GGA-PBEsol predicts that a neutral Cr vacancy in AlB2-type CrB2 (P6/mmm) (24-atom cell, B-rich) has an E_f of -0.03 eV.
LDA predicts that copper substituting for magnesium (site 3 of 3) in LiMg7 (P-6m2, hexagonal) (+0.5% biaxial strain in the (0001) plane, 1/21 doping) (remark: doubtful: it includes the strain energy of another functional's geometry) has an energy of substitution of 0.45 eV.
EAM (force field) predicts that the (101) surface plane of Ta2Co (I4/mcm, tetragonal) (9.5 Å thick film) has a surface formation energy of 2.28 J/m2.
r²SCAN gives the (010) surface of In2AlAs2Sb (Imm2) (6.4 Å film) an electron affinity χ of 4.63 eV.
GGA-PBEsol gives cadmium substituting for gallium (site 2 of 2) in In3Ga2Al3N8 (P3m1, trigonal) (substituted fraction x = 1/6) an energy of substitution of 3.16 eV.
HSE06@PBE predicts that a two-dimensional crystal of InTe (P6_3/mmc, hexagonal) (number of layers: 2) has an electron affinity χ of 3.88 eV.
GGA-PBE predicts that zirconium substituting for titanium in TaTiCN (P4/mmm, tetragonal) (substituted fraction x = 1/8) has a density of states within about 0.4 eV of the Fermi energy of 0.356 states/eV per atom.
GGA-PBEsol predicts that a neutral phosphorus monovacancy (site 3 of 3) in a sheet of GeP (36-atom supercell) has a theoretical widest band gap in the vicinity of the Fermi level of 0.589 eV and a theoretical ε(lowest unoccupied) − ε(highest occupied) of 0.000 eV.
MACE-MPA-0 (machine-learned potential) gives Ge substituting for C (next to 4 Ta and 2 Zr) in ZrTa4C5 (I4/m) (1 in 15) an energy of substitution of 3.62 eV.
GGA-PBE gives the (110) surface plane of AgSe (F-43m, cubic) (10.5 Å thick film) a surface formation energy of 0.25 J/m2.
LDA predicts that the (10-10) surface plane of TiMoN2 (P-3m1, trigonal) (7.3 Å thick film) has an average nearest-neighbour interatomic distance of 2.055 Å, a vertical distance between the film's topmost and bottommost nuclei of 6.062 Å and a minimum interatomic distance of 1.970 Å.
GGA-PBE gives the (100) surface plane of NbV (Cmmm, orthorhombic) (6.4 Å thick film) a surface formation energy of 2.45 J/m2.
PBE+D3(BJ) gives InGaS2 (P-3m1) (under +0.75% of biaxial strain in the (0001) plane) an a of 3.751 Å and a cell length c of 15.80 Å.
GGA-PBE predicts that the (11-20) surface plane of YAlO3 (R-3c, rhombohedral) (10.6 Å thick film) has a surface formation energy of 1.22 J/m2.
In experiments on PbZrO3 (Pbam), the volume is 14.25 Å³/atom (300 K, diffraction). PET-OMAD-S (machine-learned potential) gives PbZrO3 (P4mm, tetragonal) a mean atomic volume of 14.4 Å³ per atom.
WC predicts that the (010) surface plane of Sc2TiSiO7 (Cm, monoclinic) (4.3 Å thick film) (remark: doubtful: it includes the strain energy of another functional's geometry) has a surface formation energy of 1.38 J/m2.